Calculated properties

compound; space group; observed; method; result
C16H12Cl2HgN4O2; P-1; -; r2SCAN+rVV10; "elastic constant (C45) -3.2 GPa; elastic constant (C46) -3.0 GPa; elastic constant (C56) 1.6 GPa"
Sr4Pd5As5; #63; -; r2SCAN; "mean Bader basin volume (Sr) 18.6 Å³; mean Bader basin volume (Pd) 22.7 Å³; mean Bader basin volume (As) 24.3 Å³"
ScNb5C6; #12; -; r2SCAN; volume 11.4 Å³ per atom
sellaite (magnesium fluoride); -; band gap 12.4 eV (reflectance), band gap 12.2 eV; HSE06; "theoretical least direct gap 9.47 eV; theoretical band gap with spin-orbit coupling 9.47 eV"